Simulation summary

With r²SCAN, we obtain for In2Al3As5 in I-4m2 (under 1 GPa pressure) a lowest optical phonon at the zone centre (negative if imaginary) of 50.19 cm⁻¹.

Calculations on BiAsTe2S in P2/m with LDA yield a lowest optical phonon at the zone centre (negative if imaginary) of 40.88 cm⁻¹.

Calculations on anatase TiO2 in I41/amd (+1.5% shear strain between [100] and [001]) with PBEsol yield a lowest optical phonon at the zone centre (negative if imaginary) of 134.8 cm⁻¹ and a lattice thermal conductivity across the c axis at 300 K of 10.55 W/(m K). When TiO2 (I41/amd) is measured, the thermal conductivity is 13.9 W/(m K) (film, 345 nm, in the basal plane, 295 K, beam-offset time-domain thermoreflectance).

With r²SCAN, we obtain for Ag2VPO6 in C2/m (at 6 GPa) a lowest optical phonon at the zone centre (negative if imaginary) of 19.92 cm⁻¹, a mean electronic relative permittivity of 4.892 and a long-wavelength refractive index (mean over directions) of 2.212.

With r²SCAN, we obtain for SrCu in R-3m ([0001] axis strained uniaxially by -3%) a lowest optical phonon at the zone centre (negative if imaginary) of 71.20 cm⁻¹.

Calculations on NaGaAs in C2/m ((001)-plane biaxial strain: -2%) with PET-OMat-S (machine-learned potential) yield a lowest optical phonon at the zone centre (negative if imaginary) of 76.81 cm⁻¹.

With PBEsol, we obtain for MgAg2GeS4 in I-42m a lowest optical phonon at the zone centre (negative if imaginary) of 48.83 cm⁻¹.

With PBEsol, we obtain for TaW2Mo in C2/m a lowest optical phonon at the zone centre (negative if imaginary) of 132.9 cm⁻¹, an electron-phonon coupling constant λ of 0.185 and an electrons' mean free path at 300 K of 25.36 nm.

With r2SCAN+D3(BJ), we obtain for Zr2SnS2Se4 in P3m1 a lowest optical phonon at the zone centre (negative if imaginary) of 20.46 cm⁻¹.

Calculations on P2Se5 in Fdd2 (keeping the As2Se5 lattice) with PBEsol yield a lowest optical phonon at the zone centre (negative if imaginary) of 10.03 cm⁻¹, a mean electronic relative permittivity of 5.099 and a long-wavelength refractive index (mean over directions) of 2.258.

Calculations on ZrMoGe2Si2 in C2/m with PBEsol yield a lowest optical phonon at the zone centre (negative if imaginary) of 151.2 cm⁻¹, an electron-phonon coupling constant λ of 0.351 and an electrons' mean free path at 300 K of 8.530 nm.

Calculations on NbV3C4 in Pmmm with MACE-MPA-0 (machine-learned potential) yield a lowest optical phonon at the zone centre (negative if imaginary) of 140.1 cm⁻¹.

Calculations on Ta2W3Nb2 in R-3m with PET-MAD-S 1.6 (machine-learned potential) yield a lowest optical phonon at the zone centre (negative if imaginary) of 98.84 cm⁻¹.

Calculations on Ga in R-3m with r²SCAN yield a lowest optical phonon at the zone centre (negative if imaginary) of 47.02 cm⁻¹.

Calculations on Ga5N2PAs2 in R3m with PET-OMAD-S (machine-learned potential) yield a lowest optical phonon at the zone centre (negative if imaginary) of 44.31 cm⁻¹.

Calculations on Ca2RhPt3 in R-3m (+6.75% shear strain between [1-100] and [0001]) with PET-OMat-S (machine-learned potential) yield a lowest optical phonon at the zone centre (negative if imaginary) of 72.48 cm⁻¹.

Calculations on AsF4 in P1 (at 4.5 GPa) with MACE-MPA-0+D3(BJ) (machine-learned potential) yield a lowest optical phonon at the zone centre (negative if imaginary) of 68.75 cm⁻¹.

With r²SCAN, we obtain for Ga2AlBi3 in Pmm2 (remark: metallic, and in good metals electrons carry most of the heat; the lattice part leaves out scattering by electrons, so may be too high) a lowest optical phonon at the zone centre (negative if imaginary) of 31.25 cm⁻¹, a mean lattice thermal conductivity at 300 K of 17.91 W/(m K) and a mean lattice thermal conductivity at 300 K with a single isotope of each element of 17.99 W/(m K).

Calculations on LaYTl2S4 in P2/m ((001)-plane biaxial strain: +1.6%) with r²SCAN yield a lowest optical phonon at the zone centre (negative if imaginary) of 30.11 cm⁻¹, a mean electronic relative permittivity of 6.319 and a long-wavelength refractive index (mean over directions) of 2.514.

Calculations on GaSF in R3m (under 2 GPa pressure) with rVV10 yield a lowest optical phonon at the zone centre (negative if imaginary) of 109.5 cm⁻¹.

Calculations on LaAuPd2 in R3m (keeping the LaAuCu2 lattice) with SevenNet-0 (machine-learned potential) yield a lowest optical phonon at the zone centre (negative if imaginary) of 48.74 cm⁻¹.

With HSE06, we obtain for W2Al3 in P4/m a lowest optical phonon at the zone centre (negative if imaginary) of 107.4 cm⁻¹.

Calculations on SrCu2O3 in Pmmn with PBEsol yield a lowest optical phonon at the zone centre (negative if imaginary) of 30.63 cm⁻¹.

Calculations on LuCuO2 in R-3m with MACE-MPA-0 (machine-learned potential) yield a lowest optical phonon at the zone centre (negative if imaginary) of 105.2 cm⁻¹.